Calculations on spinel Si3N4 (+2.4% uniaxial strain parallel to [001]) with DFT (PBEsol) yield a lowest optical phonon at the zone centre (negative if imaginary) of 297.8 cm⁻¹, a mean lattice thermal conductivity at 300 K of 100.8 W/(m K), a lattice thermal conductivity across the c axis at 300 K of 103.6 W/(m K), a lattice thermal conductivity along the c axis at 300 K of 95.13 W/(m K) and a mean lattice thermal conductivity at 300 K with a single isotope of each element of 103.3 W/(m K). When unstrained Si3N4 (P63/m) is measured, the thermal conductivity is 30 W/(m K) (ceramic, hot-pressed with sintering aids) and the thermal conductivity is 69 W/(m K) (in the basal plane, 300 K). When unstrained Si3N4 (β, P63/m) is measured, the thermal conductivity is 180 W/(m K) (along c, from thermal diffusivity).